Calculated properties

| Crystal | Symmetry | System | Functional | Cell volume per atom [Å3/atom] | measured |
|---|---|---|---|---|---|
| Nb$_6$MoW$_3$ | #38 | - | SG4 | 16.7 | - |
| NbRh2Al3 | P4/mmm | - | DFT-HSE06 | 14.2 | - |
| KNO$_2$ | #38 | - | vdW-DF3-opt2 | 15.3 | KNO2 (Cm): volume = 18.41 Å³/atom (diffraction) |
| MgTi2Mo | P4/mmm | - | DFT-HSE06 | 17.7 | - |
| Mg$_2$CdSe$_2$Te | #36 | - | optB86b-vdW | 29.3 | - |
| Pb$_4$SnTe$_5$ | #139 | - | DFT-PBEsol | 33.0 | - |
| MoSiGe | P3212 | at 3 GPa | DFT-HSE06 | 13.8 | - |
| cubic perovskite BaSiO$_3$ | - | - | B3PW91 | 10.9 | - |
| NbAuLi | Cmme | at 3 GPa | DFT-r2SCAN | 16.1 | - |
| Ti$_2$Se | #194 | - | DFT-r2SCAN | 17.5 | Ti2Se (Pnnm): volume = 16.46 Å³/atom (diffraction) |
| TiV$_2$Mo$_9$ | #71 | - | vdW-DF3-opt2 | 15.1 | - |
| HfPt$_2$Au | #139 | - | vdW-DF2 | 18.5 | - |
| Pt4Pd6LiCu | I4/mmm | - | DFT-HSE06 | 14.4 | - |
| Pb$_4$SbBiO | #107 | - | DFT-r2SCAN | 29.3 | - |
| In$_2$Ga$_2$S$_3$Te | #8 | - | rVV10 | 27.0 | - |
| Hf$_5$Zn | #189 | - | PET-MAD-S 1.6 (machine-learned potential) | 20.9 | - |
| Ga$_4$AlN$_2$As$_3$ | #160 | (0001)-plane biaxial strain: -0.5% | DFT-HSE06 | 17.8 | - |
| GaPGeS | #156 | - | DFT (LDA) | 20.8 | - |
| InAl$_3$AsSb$_3$ | #8 | - | DFT-PBEsol | 28.8 | - |
| Cu3AgBr4 | P-43m | - | DFT-r2SCAN | 24.4 | - |
| NaYW2O8 | I-4 | - | DFT-PBEsol | 12.5 | - |
| Pb2SeS3 | Pm | - | DFT-r2SCAN | 28.4 | - |
| AlB$_3$PNAs$_2$ | #8 | - | DFT-PBEsol | 12.6 | - |
| BaScS2F | P4/mmm | - | PET-MAD-S 1.6 (machine-learned potential) | 21.7 | - |
| B2AsN | P-4m2 | at 8 GPa | SG4 | 9.0 | - |
| ZrTi | #164 | superlattice with a 4 + 4 repeat | DFT-r2SCAN | 20.4 | - |
| Zr$_2$PdN | #166 | - | TM | 15.6 | - |
| B3 ZnO | - | [001] axis strained uniaxially by -1.2% | DFT (LDA) | 11.3 | unstrained ZnO (P63mc): volume = 11.80 Å³/atom (diffraction) |
| Mg$_2$NF | #166 | - | DFT-r2SCAN | 10.9 | Mg2NF (I41/amd): volume = 11.00 Å³/atom (diffraction) |
| CdZn$_3$Te$_4$ | #115 | - | PET-MAD-S 1.6 (machine-learned potential) | 30.1 | - |
| LaIrNi | #74 | - | HSEsol | 17.0 | - |
| CsLi$_2$F$_3$ | #139 | - | r2SCAN+SOC | 13.4 | - |